Calculated properties

[DFT-PBEsol] tetragonal SrAgCuGe2 (I-4m2, No. 119): D(E) averaged from about 0.2 eV below to about 0.2 eV above EF = 0.312 states/eV per atom, shear modulus (VRH average) = 39.06 GPa, Young's modulus (Voigt–Reuss–Hill average) = 100.3 GPa, C11 = 137.5 GPa, C12 = 28.77 GPa, C13 = 57.96 GPa
[DFT-PBEsol] Hf3TaO (Pm-3m): lowest optical phonon frequency at Γ (imaginary shown as negative) = 116.5 cm-1
[hybrid DFT (HSE06)] tetragonal TiCo2Al2 (I4/mmm, No. 139), 2 GPa (remark: doubtful: it relaxed to a cell whose proportions differ from the given one's by over 8%): D(E) averaged from about 0.2 eV below to about 0.2 eV above EF = 0.434 states/eV per atom, spin polarization P close to the Fermi level = -17.56 %, highest spin magnetic moment among all atomic sites = 1.844 μB
[DFT-PBEsol] orthorhombic Cu3SeF2 (Immm, No. 71), fixed Ag3SeF2 cell (remark: without LO-TO splitting): maximum zone-center phonon frequency (no LO-TO splitting) = 254 cm-1
[DFT (r2SCAN)] rhombohedral Y2Si (R-3m, No. 166): lowest optical phonon frequency at Γ (imaginary shown as negative) = 131.9 cm-1
[DFT (r2SCAN)] monoclinic Sb2O5 (C2/c, No. 15): formation energy = -1.41 eV/atom; vs observed: formation enthalpy = -230 kcal/mol (291 K)
[hybrid DFT (HSE06)] Mg2CuInS4 (I-42m): calculated band gap Eg = 2.43 eV
[DFT-PBEsol] half-Heusler YNiBi (F-43m, No. 216): νH = 0.246, polycrystalline P-wave velocity = 4.250 km s⁻¹, vt (polycrystal) = 2.465 km s⁻¹, ΘD (elastic) = 291.8 K
[rev-vdW-DF2] monoclinic MgPt2Co (C2/m, No. 12): calculated band gap Eg = 0.00 eV
[PET-OMat-S (machine-learned potential)] monoclinic Sn2Ge3Se2TeS2 (Cm, No. 8): average volume per atom = 25.7 Å3/atom
[DFT (LDA)] cubic SiCl4 (I-43m, No. 217): calculated band gap Eg = 5.91 eV
[DFT-PBEsol] TaWMoSi6 (Fmm2): formation energy = -0.51 eV/atom
[DFT (r2SCAN)] orthorhombic NbVB4 (Pmma, No. 51), m/n superlattice, m = 2, n = 2: density = 6.048 g/cc, average nearest-neighbor distance ⟨dNN⟩ = 1.936 Å, a = 5.284 Å, b-axis lattice constant = 3.189 Å, lattice constant c = 6.096 Å, average bond length from Nb to its 12 closest atoms = 2.391 Å
[DFT (r2SCAN)] Cd3Zn3Se5Te (P3m1): average volume per atom = 26.7 Å3/atom
[GFN1-xTB (tight binding)] rhombohedral Si5GeSn4 (R3m, No. 160): K0 = 66 GPa
[DFT-PBEsol] Ba2Pb2P2O (I4/mmm): D(E) averaged from about 0.2 eV below to about 0.2 eV above EF = 0.165 states/eV per atom, shear modulus (VRH average) = 27.40 GPa, Young's modulus (Voigt–Reuss–Hill average) = 69.71 GPa, C11 = 111.5 GPa, C12 = 27.54 GPa, C13 = 21.88 GPa
[PET-OMat-S (machine-learned potential)] rhombohedral V4Pt (R-3m, No. 166): average volume per atom = 13.7 Å3/atom
[rVV10] triclinic In2IBr (P-1, No. 2): density = 4.454 g/cc, average nearest-neighbor distance ⟨dNN⟩ = 2.897 Å, a = 5.602 Å, b-axis lattice constant = 6.213 Å, lattice constant c = 10.90 Å, mean radius of the first coordination shell around the indium site = 2.953 Å
[DFT (r2SCAN)] chalcopyrite CuGaTe2 (I-42d, No. 122): shear modulus (VRH average) = 28.00 GPa, Young's modulus (Voigt–Reuss–Hill average) = 71.70 GPa, C11 = 78.83 GPa, C12 = 42.52 GPa, C13 = 42.29 GPa, C33 = 77.63 GPa; vs observed: Young's modulus = 60.4 GPa (chalcopyrite, ultrasound)
[PBE0-1/3] rhombohedral SrCO3 (R3m, No. 160), uniaxial strain ε = +0.75% along [0001]: average volume per atom = 13.0 Å3/atom; vs observed: unstrained SrCO3 (Pnma): volume = 12.76 Å³/atom (diffraction)
[DFT-PBEsol] triclinic SnGe3S8 (P1, No. 1): polycrystalline P-wave velocity = 3.279 km s⁻¹, vt (polycrystal) = 1.986 km s⁻¹, ΘD (elastic) = 226.1 K
[revTPSS] Mg2PbSe2S (C2/m): average volume per atom = 22.3 Å3/atom
[DFT (r2SCAN)] monoclinic LuH2S2Cl (P2_1/m, No. 11) (remark: doubtful): directionally averaged hole effective mass (harmonic mean) = 0.853 m_e
[HSE12s] trigonal ZrTi3N2S2 (P3m1, No. 156): average volume per atom = 12.5 Å3/atom
[hybrid DFT (HSE06)] MnFeAgAl3 (I4/mmm): net magnetization = 0.95 μB per atom
[rev-vdW-DF2] orthorhombic Ag2SnSe3 (Imm2, No. 44): lowest optical phonon frequency at Γ (imaginary shown as negative) = 29.66 cm-1
[hybrid DFT (HSE06)] monoclinic BaSr2CaSe4 (P2/m, No. 10), uniaxial strain ε = -3% along [100]: calculated smallest direct gap = 2.824 eV, strain energy per atom = 5.388 meV atom⁻¹, uniaxial tensile stress (negative in compression) = -1.812 GPa
[DFT (LDA)] SnWS4 (P-6m2): D(E) averaged from about 0.2 eV below to about 0.2 eV above EF = 0.088 states/eV per atom
[DFT-PBEsol] FrKF2 (R-3m), -2.4% biaxial strain in the (0001) plane: lowest optical phonon frequency at Γ (imaginary shown as negative) = 64.45 cm-1, one-third of the trace of the high-frequency dielectric tensor = 2.449, long-wavelength index of refraction (isotropic average) = 1.565, Δn (ne − no) = -0.041
[PET-OMat-S (machine-learned potential)] IrCu2Al4 (Cmmm): K0 = 132 GPa
[DFT (r2SCAN)] monoclinic PdAu4Sn (C2/m, No. 12), (010)-plane biaxial strain: +2.25%: lowest optical phonon frequency at Γ (imaginary shown as negative) = 23.91 cm-1
[PET-MAD-S 1.6 (machine-learned potential)] tetragonal Ti2ZnIn (P4/mmm, No. 123): shear modulus (VRH average) = 53.75 GPa, Young's modulus (Voigt–Reuss–Hill average) = 136.7 GPa, C11 = 146.8 GPa, C12 = 57.56 GPa, C13 = 85.58 GPa, C33 = 157.1 GPa